{"formula": "monoclinic Co3Fe2Ni", "sg": "Cm", "case": "+2.25% biaxial strain in the (100) plane", "xc": "GGA-PBE", "total magnetic moment per atom [μB per atom]": 1.85}
{"formula": "tetragonal EuO3Ti", "sg": "I4/mcm", "xc": "r²SCAN", "total magnetic moment per atom [μB per atom]": 1.39, "experiment": "saturation moment per atom 1.386 μB (powder, in a saturating field, 1.3 K, saturation magnetisation above 1.4 T)"}
{"formula": "trigonal Ag3Mn2Na2O6", "sg": "P-31m", "xc": "PBE+U", "total magnetic moment per atom [μB per atom]": 0.54}
{"formula": "orthorhombic FeHSe2", "sg": "Pnnm", "case": "+2.4% biaxial strain in the (001) plane, other dimensions held", "xc": "GGA-PBEsol", "total magnetic moment per atom [μB per atom]": 0.23}
{"formula": "hexagonal Se4VZr", "sg": "P-6m2", "case": "on the lattice of VReSe4", "xc": "rev-vdW-DF2", "total magnetic moment per atom [μB per atom]": 0.14}
{"formula": "trigonal Cr2PtSe2Te4", "sg": "P3m1", "case": "+3% biaxial strain in the (0001) plane", "xc": "rev-vdW-DF2", "total magnetic moment per atom [μB per atom]": 0.59}
{"formula": "tetragonal FeMn", "sg": "P4/nmm", "xc": "r²SCAN", "total magnetic moment per atom [μB per atom]": 1.73}
{"formula": "MnGaSe2I", "sg": "P2/m", "xc": "LDA (VWN)", "remark": "not the ground state", "total magnetic moment per atom [μB per atom]": 0.89}
{"formula": "monoclinic HfO6Pb2Ru", "sg": "C2/m", "xc": "TPSS", "total magnetic moment per atom [μB per atom]": 0.20}
{"formula": "spinel CdCr2S4", "sg": "Fd-3m", "case": "spins alternating (001) planes", "xc": "LDA", "total magnetic moment per atom [μB per atom]": 0.00, "experiment": "CdCr2S4 (spinel, Fd-3m): saturation moment per atom 0.793 μB (single crystal, 4.2 K, vapor transport grown)"}
{"formula": "orthorhombic Co2Fe2NiPt", "sg": "Amm2", "case": "-2% biaxial strain in the (001) plane", "xc": "GGA-PBE", "total magnetic moment per atom [μB per atom]": 1.67}
{"formula": "2H-BaMnO3", "sg": "P63/mmc", "xc": "GGA-PBEsol", "remark": "not the ground state", "total magnetic moment per atom [μB per atom]": 0.60}
{"formula": "orthorhombic LaMnSi2", "sg": "Cmcm", "xc": "AM05", "total magnetic moment per atom [μB per atom]": 0.45, "experiment": "saturation moment per atom 0.45 μB (powder, 4.2 K, magnetisation extrapolated to infinite field)"}
{"formula": "hexagonal ReSe4W", "sg": "P-6m2", "xc": "PBE+D3(BJ)", "total magnetic moment per atom [μB per atom]": 0.06}
{"formula": "CrTaO4", "sg": "I41md", "case": "+1.6% biaxial strain in the (110) plane", "xc": "vdW-DF-C09", "total magnetic moment per atom [μB per atom]": 0.50}
{"formula": "Lu4CoSn8", "sg": "Pmm2", "xc": "GGA-PBE", "total magnetic moment per atom [μB per atom]": 0.00}
{"formula": "trigonal Al2O6PbTi", "sg": "P-3m1", "xc": "GGA-PBEsol", "total magnetic moment per atom [μB per atom]": 0.02}
{"formula": "RuBiFe2O6", "sg": "R3", "xc": "GGA-PBEsol", "remark": "doubtful", "total magnetic moment per atom [μB per atom]": 0.10}
{"formula": "body-centered cubic Co", "xc": "r²SCAN", "total magnetic moment per atom [μB per atom]": 1.85, "experiment": "saturation moment per atom 1.41 μB (bcc)"}
{"formula": "murashkoite (FeP)", "xc": "GGA-PBE", "total magnetic moment per atom [μB per atom]": 0.00}
{"formula": "cobalt blue (Al2CoO4)", "xc": "LDA", "remark": "not the ground state", "total magnetic moment per atom [μB per atom]": 0.43}
{"formula": "GaFeO3", "sg": "Pm-3m", "xc": "PBE+U", "total magnetic moment per atom [μB per atom]": 0.78, "experiment": "GaFeO3 (orthorhombic Pc2_1n, Pna21): saturation moment per atom 0.09 μB (ceramic, 5 K, vibrating sample magnetometry)"}
{"formula": "orthorhombic Ni2Pt", "sg": "Immm", "xc": "GGA-PBEsol", "total magnetic moment per atom [μB per atom]": 0.57}
{"formula": "tetragonal CCo2FeSn", "sg": "P4/mmm", "xc": "GGA-PBE", "total magnetic moment per atom [μB per atom]": 0.52}